Crystal & Symmetry & System & Functional & Remark & Result & lab value \\
\hline
Ti$_{2}$Hf$_{2}$C$_{3}$N & R-3m & - & RPBE & - & energy of formation -1.16 eV per atom & - \\
AlPtY & P-62m & - & DFT-LDA & doubtful & density of states within about 0.2 eV of the Fermi level 0.703 states/eV per atom & - \\
AlCuRuNb & Pmmm & - & DFT (PBEsol) & - & energy of formation -0.23 eV per atom & - \\
K2NaBiF6 & P4/mmm & at 3 GPa & PET-OMAD-S (machine-learned potential) & - & volume 17.4 Å³ per atom & - \\
ordered In$_{0.6}$Al$_{0.4}$As & Imm2 & - & DFT (PBEsol) & - & theoretical band gap 0.39 eV & - \\
Sc$_{2}$Ge$_{2}$Se$_{5}$ & - & two-dimensional crystal, +2% in-plane biaxial strain & DFT (PBE) & - & theoretical smallest direct gap 0.792 eV & - \\
IrCo & P4mm & - & DFT (PBE) & - & density 16.29 g/cm³; mean distance to the nearest neighbour 2.564 Å; lattice constant a 2.680 Å; lattice constant c 14.25 Å & - \\
L10 GaMn & - & - & r2SCAN meta-GGA & - & volume 13.6 Å³ per atom & - \\
SiO2 & Fd-3m & at 1.5 GPa & MACE-MPA-0 (machine-learned potential) & - & volume 17.1 Å³ per atom & SiO2 (Fd-3m) at ambient pressure: volume = 15.04 Å³/atom (diffraction) \\
ZrS2 & - & sheet & DFT (PBE) & - & ionization potential 6.46 eV & - \\
Co$_{3}$Pt$_{3}$Fe$_{2}$ & P4mm & - & EAM (force field) & without LO-TO splitting & top optical phonon 284 cm⁻¹ & - \\
FeNi & R-3m & uniaxial strain ∥ [11-20]: -2% & DFT (PBEsol) & - & volume 10.7 Å³ per atom & unstrained FeNi (P4/mmm): volume = 11.49 Å³/atom (diffraction) \\
SnGeSiS$_{6}$ & Cc & - & DFT (PBE) & - & volume 25.7 Å³ per atom & - \\
Pb2HfTiO6 & P4mm & -1% biaxial strain in the (001) plane & SCAN & - & volume 13.3 Å³ per atom & - \\
NbWO4 & Cm & - & DFT (PBE) & doubtful: it includes the strain energy of another functional's geometry & energy of formation -2.09 eV per atom & - \\
MoMg & Pm-3m & on the lattice of TiMg & DFT (PBE) & - & density of states within about 0.2 eV of the Fermi level 1.626 states/eV per atom; mean Fermi velocity 3.562 10⁵ m/s; spin polarisation near the Fermi level 25.04 %; elastic constant C11 -0.87 GPa; elastic constant C12 77.70 GPa; elastic constant C44 62.08 GPa & - \\
ZnCdNi4O8 & F-43m & - & DFT (PBEsol) & - & density of states within about 0.4 eV of the Fermi level 0.533 states/eV per atom; spin polarisation near the Fermi level 74.90 %; largest spin moment on one atom 0.730 μB & - \\
In$_{2}$Ge$_{2}$O$_{7}$ & Fd-3m & - & DFT (PBEsol) & - & lattice constant a 9.766 Å; density 6.944 g/cm³; mean distance to the nearest neighbour 1.953 Å; shortest distance from Ge to its first shell of neighbours 1.893 Å; longest distance from Ge to its first shell of neighbours 1.893 Å & - \\
ThLi$_{2}$N$_{2}$ & P-3 & P = 6 GPa & HSE06+D4 & - & theoretical smallest direct gap 3.405 eV & - \\
CuPt-ordered GaAs$_{0.5}$Sb$_{0.5}$ & - & uniaxial strain ∥ [0001]: -1.5% & r2SCAN meta-GGA & doubtful & density of states within about 0.2 eV of the Fermi level 0.011 states/eV per atom & - \\
ordered GeTe$_{0.75}$Se$_{0.25}$ & - & two-dimensional crystal & HSEsol & - & electron affinity 3.38 eV & - \\
ZrCo$_{2}$SrO$_{6}$ & P4/mmm & P = 12 GPa & DFT (PBEsol) & - & lattice constant a 3.591 Å; lattice constant c 7.397 Å; density 6.837 g/cm³; mean distance to the nearest neighbour 1.955 Å; shortest distance from O to its first shell of neighbours 1.826 Å; longest distance from O to its first shell of neighbours 1.857 Å & - \\
ordered Sc$_{1.5}$Al$_{1.5}$YN$_{4}$ & Cm & - & r2SCAN meta-GGA & - & volume 11.5 Å³ per atom & - \\
Bi$_{2}$Lu & Cmce & - & MACE-MPA-0 (machine-learned potential) & - & volume 29.7 Å³ per atom & - \\